Computed values

Measurements on AgAlO2 (P63/mmc) at ambient pressure find a volume of 11.09 Å³/atom (diffraction). We ran r²SCAN on delafossite AgAlO2 (#166) (6 GPa) and found that its average volume per atom is 10.6 Å³/atom.
When Ba1 Ca2 O1 Sb2 Sr1 (#107) (biaxially strained by -1.2% in the (001) plane) is calculated with SevenNet-0 (machine-learned potential), the average volume per atom is 29.7 Å³/atom.
When As1 K2 Na1 (#216) is calculated with LDA, the average volume per atom is 26.3 Å³/atom.
When C1 Fe1 Mg1 Ni2 (#123) ([100] axis strained uniaxially by -1.5%) is calculated with MACE-MPA-0 (machine-learned potential), the average volume per atom is 11.1 Å³/atom.